Computed values

barium tantalum oxide BaTaO3 (Pm-3m) / CHGNet 0.3.0 (machine-learned potential) / G_Hill: 45.52 GPa / VRH Young's modulus: 123.4 GPa / elastic constant C11: 224.0 GPa / elastic constant C12: 100.8 GPa / elastic constant C44: 37.10 GPa / Poisson's ratio (Voigt–Reuss–Hill average): 0.355
rutile GeO2 (P42/mnm) / DFT (PBE) (remark: doubtful) / average high-frequency dielectric constant: 4.560 / direction-averaged n(0): 2.135; vs lab value: electronic permittivity 4.1 (in the basal plane), refractive index 2.05 (tetragonal, rutile)
ordered SnSe0.25Te0.75 (P4/mmm), -4.5% biaxial (001) strain at constant perpendicular cell length / DFT (PBEsol) / softest optical mode frequency at q = 0 (negative if unstable): 20.86 1/cm
CaZnO2 (P-4m2) / DFT (PBE) / effective mass of electrons: 0.33 mₑ
niobium manganese silicide NbMnSi (P-62m) / DFT (PBE) / total magnetic moment per atom: 0.2 μB/atom
cesium palladium fluoride Cs2PdF6 (Fm-3m), uniaxial [111] strain of +2%, laterally clamped / r2SCAN meta-GGA (remark: doubtful) / harmonic average of the effective mass of holes over crystal directions: 6.160 mₑ / total energy per atom referenced to zero strain: 0.038 meV/atom
Ta3Nb2VN6 (P3), +2.4% biaxial strain in the (0001) plane / DFT (PBE) / calculated E_g: 0.0 eV
CuCoNi2Al4 intermetallic (Pmmm), uniaxial strain ∥ [010]: +2% / DFT (PBEsol) / a: 2.841 Å / b: 5.858 Å / c: 5.737 Å / volumetric mass density: 6.048 g cm⁻³ / average distance from each atom to its closest neighbor: 2.478 Å / shortest Cu–neighbor distance in the first coordination shell: 2.527 Å
ordered W0.25Mo0.75Se0.5Te1.5 (P3m1), uniaxial strain ∥ [0001]: +1.5% / rVV10 / V/N: 26 Å³/atom
yttrium gold silver antimonide Y2AuAgSb4 (P-4m2) / DFT (PBEsol) / formation energy per atom: -0.7 eV atom⁻¹
ordered Ga0.25Al0.75N (Pm), under biaxial strain of -1% in the (010) plane / r2SCAN meta-GGA / calculated lowest direct band-gap energy E_dir: 4.227 eV; vs lab value: Ga0.25Al0.75N (alloy, wurtzite, P63mc): band gap 5.25 eV (film, 300 K, deep-UV photoluminescence)
BaSrZrNbO6 (P4mm), under biaxial strain of -2.4% in the (100) plane / DFT (PBE) / V/N: 14 Å³/atom
In6As5Sb (Cm) / HSEsol (remark: doubtful: the step to a band edge, which was taken from another method's bands, may not hold here) / calculated E_g: 0.0 eV
ordered Si0.5Ge0.5 (C2/m) / PET-OMat-S (machine-learned potential) / G_Hill: 52.61 GPa / VRH Young's modulus: 126.8 GPa / Poisson's ratio (Voigt–Reuss–Hill average): 0.206 / Vickers hardness predicted by an empirical model: 7.943 GPa / longitudinal sound velocity v_l (polycrystalline): 6.104 km s⁻¹ / shear sound speed (polycrystalline): 3.716 km s⁻¹
scandium indium aluminum oxide ScIn2AlO6 (R3) / DFT (PBEsol) / formation energy per atom: -2.5 eV atom⁻¹
ordered In0.5Al0.5SbN2 (P3m1) / MACE-MPA-0 (machine-learned potential) / formation energy per atom: 0.1 eV atom⁻¹